Calculated properties

1. AgCsCl₂ (#127): r2SCAN meta-GGA ρ 3.82 g/cm^3, energy relative to the most stable decomposition products 28 meV per atom, cohesion energy 2.98 eV per atom
2. SrSnP₂O₈ (#15): HSE06 hybrid DFT volume 14 A^3/atom; vs observed: volume 13.23 Å³/atom (293 K, diffraction)
3. Fe₃U₂Si₅ (#72): r2SCAN meta-GGA ρ 8.69 g/cm^3, energy relative to the most stable decomposition products -14 meV per atom, cohesion energy 5.25 eV per atom, electronic density of states at the Fermi level N(E_F) 0.65 per eV per atom
4. Al₂TeS₂ (#36): HSEsol volume 25 A^3/atom
5. Fe₃NaH₆ (#12): r2SCAN meta-GGA (remark: the magnetic order is undecided) largest site-resolved magnetic moment 1.97 Bohr magnetons, net magnetization 0.79 T, absolute value of the spin polarization at E_F 7 %, FM stabilisation energy against the most favourable competing order 0.0 meV per magnetic atom
6. ErDyLi₂Se₄ (#166): r²SCAN+rVV10 volume 23 A^3/atom
7. BiY₃O₄Br₄ (#99): r²SCAN+rVV10 elastic shear modulus 29 GPa, Young's modulus of elasticity 71 GPa
8. MnLi₂Br₄ (#65): r²SCAN+U+rVV10 net magnetic moment μ 0.0 μ_B/atom
9. CuMnF4 (P21): r²SCAN+U ρ 4.77 g/cm^3, energy relative to the most stable decomposition products 17 meV per atom
10. Co₁₁Li₂₀O₃₂ (#5): r²SCAN+U volume 8 A^3/atom
11. titanium oxybromide (TiOBr) (#59): DFT (PBE) calculated energy band gap 0.0 eV; vs observed: band gap 1.65 eV
12. GaTlCs₂F₆ (#225): r²SCAN+rVV10 ΔE_f -2.9 eV per atom
13. BaFeCu2As2 (Cmcm): r2SCAN meta-GGA ρ 6.58 g/cm^3, cohesion energy 3.90 eV per atom, electronic density of states at the Fermi level N(E_F) 0.28 per eV per atom
14. GdNi3 (R-3m): DFT (PBE) ρ 9.44 g/cm^3, energy relative to the most stable decomposition products -6 meV per atom, cohesion energy 4.87 eV per atom, electronic density of states at the Fermi level N(E_F) 1.12 per eV per atom
15. potassium metagallate (KGaO₂) (#92): r2SCAN meta-GGA ρ 3.79 g/cm^3, energy relative to the most stable decomposition products 16 meV per atom, cohesion energy 4.35 eV per atom; vs observed: KGaO2 (Pbca): density 3.78 g/cm³
16. Ta₄Hf₂B₁₃ (#65), no spin: r2SCAN meta-GGA volume 9 A^3/atom
17. CuBa₂O₂Cl₂ (#139): r2SCAN meta-GGA volume 20 A^3/atom
18. MnBe₂La₂O₇ (#18): r²SCAN+U volume 12 A^3/atom
19. InBiBa₂Se₅ (#36): DFT (PBE) net magnetic moment μ 0.0 μ_B/atom
20. HAsO3 (P42nm): r²SCAN+rVV10 volume 8 A^3/atom
21. LiCsBr₂ (#129): HSE06 hybrid DFT calculated direct band gap 5.71 eV
22. ScCrTi2O6 (P1): r²SCAN+U largest site-resolved magnetic moment 2.42 Bohr magnetons, net magnetization 0.00 T, FM stabilisation energy against the most favourable competing order -24 meV per magnetic atom
23. barium hexafluorogermanate (BaGeF₆) (#166): r2SCAN meta-GGA ρ 4.84 g/cm^3, energy relative to the most stable decomposition products -127 meV per atom; vs observed: density 4.56 g/cm³
24. NaCo4Se4 (Pmm2): r2SCAN meta-GGA ρ 4.75 g/cm^3, energy relative to the most stable decomposition products 78 meV per atom, cohesion energy 3.72 eV per atom, electronic density of states at the Fermi level N(E_F) 0.38 per eV per atom